Calculated properties

Formula, Space group, System, Functional, Remark, Result, expt.
trigonal ZrNb2MoN4, "P3m1, #156", "V_N^0 (next to 3 Mo and 3 Nb), 32-atom cell", AM05, -, DOS within ~0.4 eV of E_F 0.436 states/eV per atom, -
Au13Cu3, Amm2, -, HSE06, -, DOS within ~0.4 eV of E_F 0.221 states/eV per atom, -
orthorhombic Mg3La4, "Cmmm, #65", "V_La^0 (14-fold site), 28-atom cell", HSE12s, -, DOS within ~0.4 eV of E_F 1.094 states/eV per atom, -
cubic TiFe3C, "Pm-3m, #221", "Hf_Ti, 1 in 8", r2SCAN+rVV10, -, DOS within ~0.4 eV of E_F 0.536 states/eV per atom, -
orthorhombic V3Rh5, "Amm2, #38", "Vac_Rh^0 (site 2 of 3), 32-atom cell", GGA-PBEsol, -, DOS within ~0.4 eV of E_F 1.060 states/eV per atom; DOS spin polarization near E_F 0.12 %; net spin magnetisation per cell 0.283 Bohr magnetons; maximum spin magnetic moment on a single atom 0.327 Bohr magnetons, -
gamma′-Ni3Al, Pm-3m, -, LDA, -, DOS within ~0.4 eV of E_F 1.072 states/eV per atom; DOS spin polarization near E_F -13.58 %; maximum spin magnetic moment on a single atom 0.159 Bohr magnetons, "ordered moment 0.075 μB (cubic Cu3Au type (L1_2), for Ni, magnetisation)"
hexagonal Ta4B7P, "P6/mmm, #191", far pair, GGA-PBEsol, -, DOS within ~0.4 eV of E_F 0.346 states/eV per atom, -
tetragonal La2AuGa7, "P-4m2, #115", "C_i^0, 30-atom cell", HSE06, -, DOS within ~0.4 eV of E_F 0.237 states/eV per atom, -
monoclinic ScMnCo2C, "P2/m, #10", "V_Sc^0, 30-atom cell", BEEF-vdW, -, DOS within ~0.4 eV of E_F 0.728 states/eV per atom; DOS spin polarization near E_F -42.11 %; net spin magnetisation per cell 15.08 Bohr magnetons; maximum spin magnetic moment on a single atom 1.948 Bohr magnetons, -
orthorhombic La2Pd4AgSb3, "C222, #21", "Sn_Sb (5-fold site), 1 in 9", HSE06, -, DOS within ~0.4 eV of E_F 0.317 states/eV per atom, -
rhombohedral Sr2Pt6BSb, "R-3m, #166", "C_B, 1 in 4", BEEF-vdW, doubtful, DOS within ~0.4 eV of E_F 0.366 states/eV per atom, -
AgBF5, P4/n, -, GGA-PBEsol, -, DOS within ~0.4 eV of E_F 0.174 states/eV per atom, -